Calculated properties

When CaMgYZn (space group F4̄3m) is calculated with SevenNet-l3i5 (machine-learned potential), the longitudinal acoustic velocity (polycrystalline average) is 4.159 km/s, the S-wave velocity of the polycrystalline material is 2.224 km/s and the θD from elastic constants is 249.8 K.
When Ni4CuSe8 (space group F-43m) is calculated with SevenNet-0 (machine-learned potential), the longitudinal acoustic velocity (polycrystalline average) is 3.437 km/s, the S-wave velocity of the polycrystalline material is 1.413 km/s and the θD from elastic constants is 176.7 K.
When AlGa₄NP₄ (space group P1) is calculated with MACE-MPA-0+D3(BJ) (machine-learned potential), the longitudinal acoustic velocity (polycrystalline average) is 6.070 km/s, the S-wave velocity of the polycrystalline material is 3.276 km/s and the θD from elastic constants is 415.8 K.
We ran DFT-r2SCAN on Co3Zn (space group R-3m) and found that its longitudinal acoustic velocity (polycrystalline average) is 5.725 km/s, its S-wave velocity of the polycrystalline material is 3.029 km/s and its θD from elastic constants is 447.9 K.
We ran PET-MAD-S 1.6 (machine-learned potential) on MgNbRuAl (space group F4̄3m) and found that its longitudinal acoustic velocity (polycrystalline average) is 6.067 km/s, its S-wave velocity of the polycrystalline material is 3.136 km/s and its θD from elastic constants is 419.1 K.
When NaLi₂Rh₃S₆ (space group R3̄) is calculated with HSE12s, the longitudinal acoustic velocity (polycrystalline average) is 5.407 km/s, the S-wave velocity of the polycrystalline material is 3.010 km/s and the θD from elastic constants is 393.4 K.
We ran DFT-PBEsol on Fe₇Ga₃ (space group C2/m) and found that its longitudinal acoustic velocity (polycrystalline average) is 5.633 km/s, its S-wave velocity of the polycrystalline material is 2.765 km/s and its θD from elastic constants is 406.7 K.
We ran MACE-MPA-0 (machine-learned potential) on ZnSe (space group Fm3̄m) and found that its longitudinal acoustic velocity (polycrystalline average) is 4.377 km/s, its S-wave velocity of the polycrystalline material is 2.413 km/s and its θD from elastic constants is 298.8 K. As measured, ZnSe (F-43m) has a longitudinal speed of sound of 4.58 km/s, a transverse speed of sound of 2.46 km/s and a Debye temperature of 273 K.
When zinc-blende ZnS (space group F-43m) is calculated with DFT-r2SCAN, the longitudinal acoustic velocity (polycrystalline average) is 5.562 km/s, the S-wave velocity of the polycrystalline material is 2.969 km/s and the θD from elastic constants is 367.2 K. In the lab, it shows a longitudinal speed of sound of 5.4 km/s (from the elastic moduli and density), a transverse speed of sound of 2.56 km/s (sphalerite, mean value for mineral) and a Debye temperature of 330 K (cubic).
We ran PET-MAD-S 1.6 (machine-learned potential) on Al2GaB3N6 (space group P31m) and found that its longitudinal acoustic velocity (polycrystalline average) is 10.67 km/s, its S-wave velocity of the polycrystalline material is 5.950 km/s and its θD from elastic constants is 973.2 K.
When BaPtGa (space group P213) is calculated with PET-OMat-S (machine-learned potential), the longitudinal acoustic velocity (polycrystalline average) is 2.962 km/s, the S-wave velocity of the polycrystalline material is 1.337 km/s and the θD from elastic constants is 148.2 K.
When MgAgP (space group F4̄3m) is calculated with PET-OMat-S (machine-learned potential), the longitudinal acoustic velocity (polycrystalline average) is 4.593 km/s, the S-wave velocity of the polycrystalline material is 2.611 km/s and the θD from elastic constants is 322.6 K.
We ran DFT-PBEsol on CoCu₅ (space group Pm) and found that its longitudinal acoustic velocity (polycrystalline average) is 5.281 km/s, its S-wave velocity of the polycrystalline material is 2.598 km/s and its θD from elastic constants is 388.6 K.
We ran DFT-PBEsol on La₂FeGe₄ (space group Amm2) and found that its longitudinal acoustic velocity (polycrystalline average) is 4.503 km/s, its S-wave velocity of the polycrystalline material is 2.615 km/s and its θD from elastic constants is 312.0 K.
When In₆AsP₅ (space group P31m) is calculated with PET-OMat-S+D3(BJ) (machine-learned potential), the longitudinal acoustic velocity (polycrystalline average) is 4.553 km/s, the S-wave velocity of the polycrystalline material is 2.467 km/s and the θD from elastic constants is 276.5 K.
We ran DFT-PBEsol on K₂InTiCl₆ (space group R3̄) and found that its longitudinal acoustic velocity (polycrystalline average) is 3.093 km/s, its S-wave velocity of the polycrystalline material is 1.363 km/s and its θD from elastic constants is 149.6 K.
When NaBaHgBi (space group F4̄3m) is calculated with PET-MAD-S 1.6+D3(BJ) (machine-learned potential), the longitudinal acoustic velocity (polycrystalline average) is 2.205 km/s, the S-wave velocity of the polycrystalline material is 1.018 km/s and the θD from elastic constants is 106.5 K.
When Be₃ZnTe₂S₂ (space group Cmm2) is calculated with DFT-PBEsol, the longitudinal acoustic velocity (polycrystalline average) is 5.347 km/s, the S-wave velocity of the polycrystalline material is 3.083 km/s and the θD from elastic constants is 380.4 K.
We ran DFT-PBEsol on irarsite (IrAsS) (space group P2₁3) and found that its longitudinal acoustic velocity (polycrystalline average) is 5.815 km/s, its S-wave velocity of the polycrystalline material is 3.396 km/s and its θD from elastic constants is 444.6 K.
When La₄PSeS₂ (space group I4̄m2) is calculated with DFT-PBEsol, the longitudinal acoustic velocity (polycrystalline average) is 4.929 km/s, the S-wave velocity of the polycrystalline material is 2.743 km/s and the θD from elastic constants is 308.1 K.
When MnGa₁₂ (space group Im3̄) is calculated with MACE-MPA-0 (machine-learned potential), the longitudinal acoustic velocity (polycrystalline average) is 3.418 km/s, the S-wave velocity of the polycrystalline material is 1.698 km/s and the θD from elastic constants is 218.2 K.
When K₆ZnCdH₁₀ (space group I4̄2m) is calculated with DFT-PBEsol, the longitudinal acoustic velocity (polycrystalline average) is 3.902 km/s, the S-wave velocity of the polycrystalline material is 2.343 km/s and the θD from elastic constants is 297.1 K.
When rock salt PbTe is calculated with DFT (LDA), the longitudinal acoustic velocity (polycrystalline average) is 3.249 km/s, the S-wave velocity of the polycrystalline material is 1.866 km/s and the θD from elastic constants is 192.7 K. In the lab, it shows a longitudinal speed of sound of 2900 m/s (NaCl type), a transverse speed of sound of 1.6 km/s (NaCl type) and a Debye temperature of 130 K (calorimetric, average over 20-260 K).
When Hf₂AgPdCu₂ (space group I4/mmm) is calculated with DFT-PBEsol, the longitudinal acoustic velocity (polycrystalline average) is 4.365 km/s, the S-wave velocity of the polycrystalline material is 2.134 km/s and the θD from elastic constants is 283.5 K.